Computed values

Calculations on a neutral missing Fe atom in strontium iron arsenide in I4/mmm, tetragonal (25-atom host supercell) with GGA-PBEsol yield a near-Fermi-level density of states (DOS, window half-width ≈ 0.4 eV) of 0.801 states/eV per atom.
With GFN1-xTB (tight binding), we obtain for 2H-niobium disulphide (remark: doubtful: it relaxed to a cell whose proportions differ from the given one's by over 8%) a near-Fermi-level density of states (DOS, window half-width ≈ 0.4 eV) of 0.988 states/eV per atom.
With DFT-LDA, we obtain for C-site N (site 2 of 3) in Ta₂Si₃C₅ in I4̄m2, tetragonal (with 20% nitrogen) a near-Fermi-level density of states (DOS, window half-width ≈ 0.4 eV) of 0.487 states/eV per atom.
With r²SCAN, we obtain for Mo-site Nb in WMo₂C₃ in P6̄m2, hexagonal (with 25% niobium) a near-Fermi-level density of states (DOS, window half-width ≈ 0.4 eV) of 0.277 states/eV per atom.
Calculations on dhcp palladium in P6₃/mmc, hexagonal with r²SCAN yield a near-Fermi-level density of states (DOS, window half-width ≈ 0.4 eV) of 1.766 states/eV per atom.
Calculations on MgCuO₂ in Amm2, orthorhombic with r²SCAN yield a near-Fermi-level density of states (DOS, window half-width ≈ 0.4 eV) of 0.354 states/eV per atom.
With r²SCAN, we obtain for Ti₂TaNbCo₁₂ in I4/mmm, tetragonal a near-Fermi-level density of states (DOS, window half-width ≈ 0.4 eV) of 0.938 states/eV per atom.
With r²SCAN, we obtain for Sn-site Bi (site 3 of 4) in SnGe in P3m1, trigonal (with 25% bismuth) a near-Fermi-level density of states (DOS, window half-width ≈ 0.4 eV) of 0.321 states/eV per atom.
In the lab, Ru (P63/mmc) shows a product of resistivity and mean free path of 5.06 10⁻¹⁶ Ω m² (film, by Fuchs' model, Fuchs-Sondheimer fit of resistivity against thickness). With GGA-PBE, we obtain for ruthenium metal in Cmcm, orthorhombic a near-Fermi-level density of states (DOS, window half-width ≈ 0.4 eV) of 0.850 states/eV per atom, a directionally averaged bare plasma frequency of 8.688 eV and a ρ × λ (directional average) of 4.630 10⁻¹⁶ Ω m².
Calculations on Al-site Sn in TaRu₂Al in P4/mmm, tetragonal (substitution level 1/8) with GGA-PBE (remark: doubtful) yield a near-Fermi-level density of states (DOS, window half-width ≈ 0.4 eV) of 0.342 states/eV per atom.
Calculations on MgIrAl2 in Fm-3m with LAK yield a near-Fermi-level density of states (DOS, window half-width ≈ 0.4 eV) of 0.222 states/eV per atom.
Calculations on SnPtSSe3 in P3m1 with LDA+SOC yield a near-Fermi-level density of states (DOS, window half-width ≈ 0.4 eV) of 0.241 states/eV per atom.
Calculations on PbSi₃Ge₄ in P4̄m2, tetragonal with revPBE yield a near-Fermi-level density of states (DOS, window half-width ≈ 0.4 eV) of 0.082 states/eV per atom.
Calculations on Zn on a lattice site in nickel (substitution level 1/27) with GGA-PBE yield a near-Fermi-level density of states (DOS, window half-width ≈ 0.4 eV) of 1.440 states/eV per atom, a spin polarization near the Fermi level of -63.56 % and a largest local magnetic moment (spin contribution) of 0.670 μB.
Calculations on a neutral Al-on-Fe antisite in Fe₃AlH in Pm3̄m, cubic (40-atom host supercell) with GGA-PBEsol yield a near-Fermi-level density of states (DOS, window half-width ≈ 0.4 eV) of 0.802 states/eV per atom, a spin polarization near the Fermi level of -63.52 %, a total magnetization of the cell of 43.79 μB and a largest local magnetic moment (spin contribution) of 2.126 μB.
With r²SCAN, we obtain for TaNbWP₃ in Amm2, orthorhombic a near-Fermi-level density of states (DOS, window half-width ≈ 0.4 eV) of 0.324 states/eV per atom.
Calculations on C40 tantalum digermanide with LDA (VWN) yield a near-Fermi-level density of states (DOS, window half-width ≈ 0.4 eV) of 0.339 states/eV per atom.
With r²SCAN, we obtain for a neutral Nb-on-W antisite in TaNbW₂ in P2/m, monoclinic (32-atom host supercell) a near-Fermi-level density of states (DOS, window half-width ≈ 0.4 eV) of 0.704 states/eV per atom.
With PBE+D3(BJ), we obtain for P-site S in Al₂NP in C222, orthorhombic ((110) biaxial strain ε_∥ = +0.8% (ordered-cell indexing), 1 of 8 sublattice sites) a near-Fermi-level density of states (DOS, window half-width ≈ 0.4 eV) of 0.061 states/eV per atom.
With GGA-PBEsol, we obtain for a neutral Si-on-Ge antisite (next to 6 Co and 3 Ti) in Ti₃Co₃Ge₂Si in P3, trigonal (27-atom host supercell) a near-Fermi-level density of states (DOS, window half-width ≈ 0.4 eV) of 0.742 states/eV per atom.
With GGA-PBEsol, we obtain for Tl-site Sn in BaMg₂Tl in Fm3̄m, cubic (substitution level 1/8) a near-Fermi-level density of states (DOS, window half-width ≈ 0.4 eV) of 0.423 states/eV per atom.
Calculations on Sn₂GeSi₁₁C₂ in Cm, monoclinic with GGA-PBE yield a near-Fermi-level density of states (DOS, window half-width ≈ 0.4 eV) of 0.190 states/eV per atom and an energy of mixing ΔE_mix (reference states: Ge₃Si₁₁C₂ and Sn₃Si₁₁C₂, both in space group Cm) of 32.75 meV atom⁻¹.
With GGA-PBEsol, we obtain for a neutral missing La atom in LaRu₂As₂ in I4/mmm, tetragonal (25-atom host supercell) a near-Fermi-level density of states (DOS, window half-width ≈ 0.4 eV) of 0.466 states/eV per atom.
With GGA-PBE, we obtain for PtPd3Si2Ge2 in Cmc21 a near-Fermi-level density of states (DOS, window half-width ≈ 0.4 eV) of 0.280 states/eV per atom.
With DFT-LDA, we obtain for Nb-site Sc in Nb₂WMo in P2/m, monoclinic (with 25% scandium) a near-Fermi-level density of states (DOS, window half-width ≈ 0.4 eV) of 0.958 states/eV per atom.
Calculations on Li₂₁AlGa₁₃ in R3, rhombohedral with GGA-PBEsol yield a near-Fermi-level density of states (DOS, window half-width ≈ 0.4 eV) of 0.180 states/eV per atom.
Calculations on diindium tritelluride in Immm, orthorhombic with GGA-PBEsol yield a near-Fermi-level density of states (DOS, window half-width ≈ 0.4 eV) of 0.523 states/eV per atom.
Calculations on Al-site Si in RuCuAl₂ in P4/mmm, tetragonal (substitution level 1/16) with DFT-LDA yield a near-Fermi-level density of states (DOS, window half-width ≈ 0.4 eV) of 0.397 states/eV per atom.
Calculations on VMoCo₂Si₂ in Pmn2₁, orthorhombic with GGA-PBEsol yield a near-Fermi-level density of states (DOS, window half-width ≈ 0.4 eV) of 0.737 states/eV per atom.
Calculations on ZrTiN2 in R-3m with optB88-vdW yield a near-Fermi-level density of states (DOS, window half-width ≈ 0.4 eV) of 0.363 states/eV per atom.
With r²SCAN, we obtain for CuGaAl in F4̄3m, cubic a near-Fermi-level density of states (DOS, window half-width ≈ 0.4 eV) of 0.262 states/eV per atom.
Calculations on Si-site P (next to 2 C) in GeSi₃C₃Sn in Cm, monoclinic (with 16.7% phosphorus) with vdW-DF-C09 yield a near-Fermi-level density of states (DOS, window half-width ≈ 0.4 eV) of 0.136 states/eV per atom.